Computed values

InSbS₃ (space group No. 160); PET-OMAD-S+D3(BJ) (machine-learned potential); C44 22.16 GPa
Ti₅C₂N₃ (space group No. 166); GFN1-xTB (tight binding); C44 109.6 GPa; isotropic Poisson ratio (VRH) 0.298; longitudinal wave velocity of the polycrystalline aggregate 8.645 km s⁻¹; shear sound speed (polycrystalline) 4.638 km s⁻¹; elastic-constant Debye temperature T_D 728.9 K; vs expt.: Ti5C2N3 (alloy, Fm-3m): Poisson's ratio 0.212 (298 K, sound velocity)
SnGeSeTe (space group No. 123); PET-OMAD-S (machine-learned potential); C44 11.96 GPa; isotropic Poisson ratio (VRH) 0.308; longitudinal wave velocity of the polycrystalline aggregate 3.738 km s⁻¹; shear sound speed (polycrystalline) 1.967 km s⁻¹; elastic-constant Debye temperature T_D 219.7 K
LuCoNiO4 (space group R3m); PET-OMat-S (machine-learned potential); C44 63.12 GPa
NaPSSe (space group No. 160); PET-OMAD-S+D3(BJ) (machine-learned potential); C44 34.59 GPa; isotropic Poisson ratio (VRH) 0.238; longitudinal wave velocity of the polycrystalline aggregate 5.357 km s⁻¹; shear sound speed (polycrystalline) 3.140 km s⁻¹; elastic-constant Debye temperature T_D 390.0 K
Hg₆SSe₅ (space group No. 146); PBEsol; C44 11.94 GPa; isotropic Poisson ratio (VRH) 0.375; longitudinal wave velocity of the polycrystalline aggregate 2.971 km s⁻¹; shear sound speed (polycrystalline) 1.328 km s⁻¹; elastic-constant Debye temperature T_D 146.5 K
intermetallic Fe₂CoPd (space group No. 187); SevenNet-0 (machine-learned potential); C44 35.68 GPa; isotropic Poisson ratio (VRH) 0.411; longitudinal wave velocity of the polycrystalline aggregate 5.156 km s⁻¹; shear sound speed (polycrystalline) 2.000 km s⁻¹; elastic-constant Debye temperature T_D 284.6 K
Hf₄TiTa₅Si₆ (hafnium titanium tantalum silicide) (space group No. 143); PET-OMAD-S (machine-learned potential); C44 58.04 GPa
Mg4ZnO5 (space group R-3m); rigid-ion Morse (force field); C44 99.95 GPa; isotropic Poisson ratio (VRH) 0.251; longitudinal wave velocity of the polycrystalline aggregate 8.516 km s⁻¹; shear sound speed (polycrystalline) 4.911 km s⁻¹; elastic-constant Debye temperature T_D 768.4 K
Al4P3As (space group I-42m); PET-OMAD-S (machine-learned potential); C44 53.64 GPa; isotropic Poisson ratio (VRH) 0.278; Vickers hardness (empirical model) 6.165 GPa; longitudinal wave velocity of the polycrystalline aggregate 6.989 km s⁻¹; shear sound speed (polycrystalline) 3.873 km s⁻¹; elastic-constant Debye temperature T_D 465.4 K
InBSb₂ (space group No. 160); PET-MAD-S 1.6 (machine-learned potential); C44 29.58 GPa; isotropic Poisson ratio (VRH) 0.272; Vickers hardness (empirical model) 4.308 GPa; longitudinal wave velocity of the polycrystalline aggregate 3.897 km s⁻¹; shear sound speed (polycrystalline) 2.183 km s⁻¹; elastic-constant Debye temperature T_D 245.4 K
C₄Si (space group No. 166); PET-OMat-S (machine-learned potential); C44 239.9 GPa; isotropic Poisson ratio (VRH) 0.147; Vickers hardness (empirical model) 38.92 GPa; longitudinal wave velocity of the polycrystalline aggregate 13.73 km s⁻¹; shear sound speed (polycrystalline) 8.829 km s⁻¹; elastic-constant Debye temperature T_D 1465 K
iron thiogallate (FeGa₂S₄) (space group No. 111); PET-OMat-S (machine-learned potential) (remark: not the ground state); C44 33.59 GPa
PbSi₃Ge₄ (space group No. 156); PET-MAD-S 1.6 (machine-learned potential); C44 29.07 GPa
Mg₂TiGeO₆ (space group No. 146); SevenNet-l3i5+D3(BJ) (machine-learned potential); C44 76.06 GPa; isotropic Poisson ratio (VRH) 0.293; longitudinal wave velocity of the polycrystalline aggregate 8.112 km s⁻¹; shear sound speed (polycrystalline) 4.391 km s⁻¹; elastic-constant Debye temperature T_D 674.9 K
Al₂TeSe (space group No. 160); PET-OMAD-S+D3(BJ) (machine-learned potential); C44 10.65 GPa
intermetallic TiWRuAl₂ (space group No. 107); MACE-MPA-0 (machine-learned potential); C44 102.1 GPa; isotropic Poisson ratio (VRH) 0.304; longitudinal wave velocity of the polycrystalline aggregate 6.097 km s⁻¹; shear sound speed (polycrystalline) 3.235 km s⁻¹; elastic-constant Debye temperature T_D 436.8 K
D022 TiAl3 (space group I4/mmm); MACE-MPA-0 (machine-learned potential); C44 96.42 GPa; isotropic Poisson ratio (VRH) 0.222; longitudinal wave velocity of the polycrystalline aggregate 8.389 km s⁻¹; shear sound speed (polycrystalline) 5.014 km s⁻¹; elastic-constant Debye temperature T_D 661.5 K; vs expt.: C44 92 GPa (tetragonal, single crystal), Poisson's ratio 0.196 (ultrasonic pulse echo), Debye temperature 681 K (single crystal, 295 K, from elastic constants, ultrasonic velocities)
TaHfC₂ (tantalum hafnium carbide) (space group No. 123); MACE-MPA-0 (machine-learned potential); C44 211.6 GPa; isotropic Poisson ratio (VRH) 0.216; longitudinal wave velocity of the polycrystalline aggregate 6.862 km s⁻¹; shear sound speed (polycrystalline) 4.132 km s⁻¹; elastic-constant Debye temperature T_D 597.7 K
Sr₂PbSnO₆ (strontium lead tin oxide) (space group No. 123); MACE-MPA-0 (machine-learned potential); C44 58.30 GPa
intermetallic MnCoNi₆ (space group No. 123); PET-OMat-S (machine-learned potential); C44 129.7 GPa; isotropic Poisson ratio (VRH) 0.284; longitudinal wave velocity of the polycrystalline aggregate 5.884 km s⁻¹; shear sound speed (polycrystalline) 3.230 km s⁻¹; elastic-constant Debye temperature T_D 480.9 K
intermetallic Fe₈CoNi₃ (space group No. 164); SevenNet-0 (machine-learned potential); C44 53.91 GPa; isotropic Poisson ratio (VRH) 0.380; longitudinal wave velocity of the polycrystalline aggregate 6.207 km s⁻¹; shear sound speed (polycrystalline) 2.730 km s⁻¹; elastic-constant Debye temperature T_D 420.5 K
BaSrHf₂O₆ (barium strontium hafnium oxide) (space group No. 123), under an applied pressure of 3 GPa; PET-OMat-S (machine-learned potential); C44 85.31 GPa
tantalum arsenide (TaAs) (space group No. 109); PBEsol; C44 91.38 GPa